Computed values

wurtzite gallium mononitride [P6₃mc, no. 186] (-0.5% uniaxial strain along [11-20]) was studied in PET-OMat-S+D3(BJ) (machine-learned potential), where its volume equals 11.5 Å3/atom. In the lab, unstrained GaN (P63mc) shows a volume of 11.52 Å³/atom (diffraction).

Within SevenNet-0 (machine-learned potential), LuCrO₃ (lutetium chromite) [R3̄c, no. 167] is found to have a volume of 11.0 Å3/atom.